Calculated properties

Task: estimate the rev-vdW-DF2 result for W3MoSe8 (Pmm2, no. 25) (remark: doubtful).
Answer: CBM effective mass 0.75 m0

Q: What does HSE06@PBE give for an ultrathin sheet of SnSe?
A: The calculated band gap E_g is 1.3 eV.

Task: estimate the GGA-PBEsol result for Sc3In2AlN6 (C2/m, no. 12) (-1.6% biaxial strain in the (001) plane).
Answer: hole effective mass (harmonic mean over directions) 0.717 m0, E(ε) − E(0) 7.495 meV/atom and mean in-plane stress (negative in compression) -6.724 GPa

Q: What does PET-OMat-S (machine-learned potential) give for MoRuCuAl6 (I4mm)?
A: The elastic modulus C44 is 41.96 GPa.

Q: What does GGA-PBEsol give for In2GaAlSbAs3 (Pmm2, no. 25) (-1% uniaxial strain along [010])?
A: The maximum first-shell Sb–neighbour separation r_max is 2.759 Å and the mean strain normal to the load axis is 0.269 %.

Task: estimate the GGA-PBE result for a sheet of GaSe.
Answer: VBM depth below vacuum 5.8 eV

When MoTe2 (P63/mmc) is measured, the band gap is 0.88 eV (2H, 300 K, infrared measurement at ambient conditions).
Q: What does rVV10 give for 2H-MoTe2 (P63/mmc)?
A: The calculated band gap E_g is 0.7 eV.

Q: What does r²SCAN+D3(BJ) give for Cs4TiGeCl12 (R-3m, no. 166) (at 8 GPa)?
A: The cell volume per atom is 23 Å3/atom.

Q: What does MACE-MPA-0 (machine-learned potential) give for RbInSe (Cmcm)?
A: The lowest zone-center optical phonon frequency (negative if imaginary) is -57.65 cm⁻¹.

Q: What does r²SCAN give for WPt (Pmma, no. 51)?
A: The DOS near E_F (about ±0.2 eV) is 0.574 states/eV per atom and the avg. Fermi velocity v_F is 4.413 10⁵ m/s.

Q: What does GGA-PBEsol give for Nb2Si3C5 (R3m, no. 160) (-1% uniaxial strain along [0001])?
A: The DOS near E_F (about ±0.2 eV) is 0.354 states/eV per atom, the E(ε) − E(0) is 1.200 meV/atom and the tension-positive uniaxial stress is -3.263 GPa.

Task: estimate the DFT-LDA result for GeSnO3 (Pm-3m, no. 221).
Answer: bulk modulus B_0 184 GPa